Calculated properties

Q: What does rVV10 give for double perovskite tricalcium tungstate?
A: The cell parameter a is 5.569 Å, the lattice parameter b is 5.855 Å, the cell length c is 9.765 Å and the crystallographic angle β is 124.42 deg.
Experimentally, it has a = 5.54, b = 5.79 Å (powder XRD, on the paper's own axes).

Task: estimate the rVV10 result for aluminium nitride.
Answer: elastic stiffness coefficient c33 363 GPa, elastic stiffness coefficient c44 113 GPa and elastic stiffness coefficient c66 127 GPa
In experiments on it, the C33 is 398 GPa (wurtzite), the C44 is 118 GPa (hexagonal, single crystal, 298 K) and the C66 is 131 GPa (single crystal, ultrasonic pulse-echo).

Task: estimate the RPBE result for phenacite-type dilithium tungstate.
Answer: E_form -2.22 eV per atom
Experimentally, it has a formation enthalpy of -1604 kJ/mol (trigonal).

Q: What does r2SCAN meta-GGA give for chalcopyrite AgGaS2 (I-42d) (remark: without LO-TO splitting)?
A: The top zone-centre optical mode is 359 1/cm.
As measured, AgGaS2 (I-42d) has a highest zone-centre phonon of 368 cm⁻¹ (a transverse E mode).

Task: estimate the BEEF-vdW result for monoclinic chromic chloride.
Answer: spin moment at the Cr site 2.75 Bohr magnetons
Experimentally, CrCl3 (vacancy-ordered CdCl2 type) has an ordered moment of 3 μB (for Cr).

Task: estimate the HSE06 hybrid DFT result for cubic zirconium tungstate (P2₁3, no. 198) (r²SCAN-relaxed geometry).
Answer: computed band gap 5.17 eV
In the lab, ZrW2O8 (P213) shows a band gap of 4.0 eV (powder).

Task: estimate the BEEF-vdW result for intermetallic Rh₂VSn (I4/mmm, no. 139).
Answer: volume 15.6 Å3/atom
As measured, it has a volume of 15.04 Å³/atom (diffraction).

Q: What does r2SCANh give for 1T-ZrS2 (P-3m1)?
A: The computed minimum direct band gap is 2.59 eV.

Task: estimate the r2SCAN+rVV10 result for CsCl-type NiGa.
Answer: crystal cohesive energy 4.35 eV per atom

Task: estimate the r2SCAN meta-GGA result for cesium mercury sulfide (Cs₂Hg₆S₇) (P4₂nm, no. 102).
Answer: cell parameter a 14.163 Å and cell length c 4.218 Å
Experimentally, Cs2Hg6S7 (P42nm) has a = 13.958, c = 4.159 Å (tetragonal).

Q: What does PBE0 give for Cs2TlAgBr6 (Fm-3m)?
A: The computed minimum direct band gap is 0.78 eV.
Measurements on it find a band gap of 0.95 eV (double perovskite, direct, parity-forbidden transition).

Task: estimate the LAK result for MoSi2-type Hf2Cu (I4/mmm).
Answer: E_form -0.13 eV per atom